YCo₂NiGa₄ in R-3m, -0.5% uniaxial strain along [0001]; r²SCAN; unit-cell parameter a 4.022 angstrom; lattice parameter c 25.38 angstrom; density 7.630 g cm⁻³; average nearest-neighbor distance ⟨dNN⟩ 2.486 angstrom; shortest bond length from Y to its first coordination sphere 2.937 angstrom; d_max from Y to its first coordination shell 2.937 angstrom
PdSn4 in Ccce, +3% uniaxial strain along [100]; PET-MAD-S 1.6 (machine-learned potential); volume 24.5 Å^3/atom [measured: unstrained PdSn4 (Ccce): volume = 23.55 Å³/atom (diffraction)]